First-principles data

We ran DFT-PBE on Fe2Rh3Ge3 (space group Pbam) and found that its mean atomic volume is 14 A^3/atom.

When LaYbAl2O6 (space group P-3m1) is calculated with DFT-PBEsol, the mean atomic volume is 12 A^3/atom.

When rock-salt TiN (space group Fm-3m) (+0.8% uniaxial strain along [111]) is calculated with DFT-PBEsol, the mean atomic volume is 9 A^3/atom. Measurements on unstrained TiN (Fm-3m) find a volume of 9.51 Å³/atom (diffraction).

We ran optB88-vdW on MgZnO2 (space group R-3m) (+4.5% uniaxial strain along [0001]) and found that its mean atomic volume is 10 A^3/atom.

We ran DFT-PBEsol on Pt5InAs (space group P4/mmm) and found that its mean atomic volume is 16 A^3/atom.

We ran DFT (LDA) on AlB2-type titanium diboride (space group P6/mmm) and found that its mean atomic volume is 8 A^3/atom. Experimentally, TiB2 (P6/mmm) has a volume of 8.55 Å³/atom (diffraction).

We ran DFT-r2SCAN on β-molybdenum disilicide (space group P6222) and found that its mean atomic volume is 13 A^3/atom. When MoSi2 (I4/mmm) is measured, the volume is 13.42 Å³/atom (diffraction).

When Li2MnTa3O8 (space group R3m) is calculated with DFT-PBEsol, the mean atomic volume is 11 A^3/atom.

We ran CHGNet 0.3.0 (machine-learned potential) on BaAg2SnS4 (space group I222) and found that its mean atomic volume is 26 A^3/atom. Measurements on it find a volume of 24.78 Å³/atom (diffraction).

We ran PET-OMAD-S (machine-learned potential) on RuAl2B6 (space group R-3m) (R-3m site ordering, fraction of unlike pairs = 42%) and found that its mean atomic volume is 8 A^3/atom.

We ran PET-OMat-S (machine-learned potential) on HfZrTi2Si8 (space group Amm2) (+1% biaxial strain in the (001) plane) and found that its mean atomic volume is 16 A^3/atom.

We ran MACE-MPA-0+D3(BJ) (machine-learned potential) on ordered Ge0.5Si0.5O2 (space group Ima2) and found that its mean atomic volume is 21 A^3/atom.

When NbMoCu3Al3 (space group Pm) is calculated with DFT-PBE, the mean atomic volume is 15 A^3/atom.

We ran SevenNet-0 (machine-learned potential) on BaPbZr2O6 (space group Pmm2) and found that its mean atomic volume is 15 A^3/atom.

We ran MACE-MPA-0+D3(BJ) (machine-learned potential) on Zn3Bi2S2Cl8 (space group C2/m) (-1.5% biaxial strain in the (001) plane) and found that its mean atomic volume is 23 A^3/atom.

We ran DFT-PBE on InGaScAlSe6 (space group Cm) and found that its mean atomic volume is 24 A^3/atom.